First-principles data

Task: estimate the GGA-PBE result for tetragonal CuTa (space group P4/mmm) (remark: without LO-TO splitting).
Answer: highest-frequency Γ mode without LO–TO splitting 206 1/cm

Task: estimate the GFN1-xTB (tight binding) result for a two-dimensional crystal of ordered W0.5Mo0.5S2 (uniaxially strained in-plane by +1%, normal to a shortest lattice vector) (remark: without LO-TO splitting).
Answer: highest-frequency Γ mode without LO–TO splitting 431 1/cm

Task: estimate the GGA-PBEsol result for AlN (uniaxial [11-20] strain of +2%) (remark: without LO-TO splitting).
Answer: highest-frequency Γ mode without LO–TO splitting 708 1/cm
Experimentally, AlN (F-43m) has a highest zone-centre phonon of 646 cm⁻¹ (film, infrared spectroscopic ellipsometry).

Q: What does DFT-LDA give for tetragonal CuO (space group P42/mmc) ((001)-plane biaxial strain: +1.5%, cell clamped out of plane) (remark: without LO-TO splitting)?
A: The highest-frequency Γ mode without LO–TO splitting is 549 1/cm.
Measurements on unstrained CuO (monoclinic (tenorite), C2/c) find a highest zone-centre phonon of 625 cm⁻¹ (powder, 300 K, Raman spectroscopy).